Computed values

PBEsol run on niobium phosphide (NbP) (Fm-3m, No. 225) finished: near-Fermi-level density of states (DOS, window half-width ≈ 0.2 eV) = 0.709 states/eV per atom
PBEsol run on KLaTiO4 (P4/nmm), at 7.5 GPa finished: mean atomic volume = 13 Å^3/atom; vs lab value: KLaTiO4 (P4/nmm) at ambient pressure: volume 14.20 Å³/atom (298 K, diffraction)
PBE+D3(BJ) run on Li2Ga2Se3Te (R3m, No. 160) finished: near-Fermi-level density of states (DOS, window half-width ≈ 0.2 eV) = 0.512 states/eV per atom
RPBE+D3 run on Na2CuClBr2 (P3m1) finished: orientationally averaged effective hole mass (harmonic average) = 2.127 mₑ